First-principles data

formula, symmetry, case, measured, functional, average volume per atom [Å³/atom]
CsCl-type TaRu, -, -, volume = 16.19 Å³/atom (diffraction), PBE, 16.0
cubic ReNiP, F-43m, -, -, MACE-MPA-0 (machine-learned potential), 13.6
cubic Pd, Fm-3m, -, volume = 14.71 Å³/atom (diffraction), PBEsol, 14.5
calcite-type MgCO3, -, -, volume = 9.32 Å³/atom (diffraction), r2SCAN, 9.2
hexagonal YAlO3, P63/mmc, -, volume = 12.34 Å³/atom (diffraction), vdW-DF-C09, 11.8
cubic Mo6IrPt, Pm-3, -, -, PBE, 15.6
Pb2Zr2P3Cl3, P-6m2, -, -, PET-MAD-S 1.6 (machine-learned potential), 23.2
orthorhombic CoNiSi2, Pmn21, -, -, PBEsol, 11.6
rhombohedral ReSSe, R3m, -, -, PBE+D3(BJ), 18.0
rhombohedral ZrNb3N4, R-3m, P = 6 GPa, -, PBE, 10.9
Sr2TiRuO6, I4/m, -3% biaxial strain in the (110) plane, -, PBE, 11.8
rhombohedral ScAlO3, R3m, uniaxially strained by -2% along [11-20], unstrained ScAlO3 (Pnma): volume = 9.30 Å³/atom (diffraction), rigid-ion Morse (force field), 10.2
hexagonal Cd3B2Si3C2, P-6m2, -, -, AM05, 14.2
A15 Nb3Pt, Pm-3n, +2% biaxial strain in the (001) plane, unstrained Nb3Pt (Pm-3n): volume = 17.13 Å³/atom (diffraction), PBEsol, 17.3
hexagonal WSeTe, P-6m2, -, -, PBE+D3(BJ), 22.0
zinc blende GaAs, F-43m, -, volume = 22.59 Å³/atom (diffraction), MACE-MPA-0 (machine-learned potential), 23.6
hexagonal MoP, P-6m2, -1.5% biaxial strain parallel to (0001), unstrained MoP (P-6m2): volume = 14.35 Å³/atom (diffraction), PET-MAD-S 1.6 (machine-learned potential), 14.1
tetragonal Ca2CdZnSe4, P4/mmm, -, -, PBE, 24.4
cubic Ba2SnTiO6, Fm-3m, P = 3 GPa, -, MACE-MPA-0 (machine-learned potential), 13.5
cubic double perovskite Cs2InSbBr6, -, -, -, PBEsol, 38.1
trigonal InAlN2, P3m1, +1% biaxial strain parallel to (0001), -, PET-OMat-S (machine-learned potential), 13.4
DyPtBi, F-43m, -2.25% biaxial strain in the (001) plane, -, PET-OMat-S (machine-learned potential), 24.9
monoclinic HfZrO4, P21/c, -, -, r2SCAN, 12.7
half-Heusler ScNiSb, -, -, -, MACE-MPA-0 (machine-learned potential), 19.0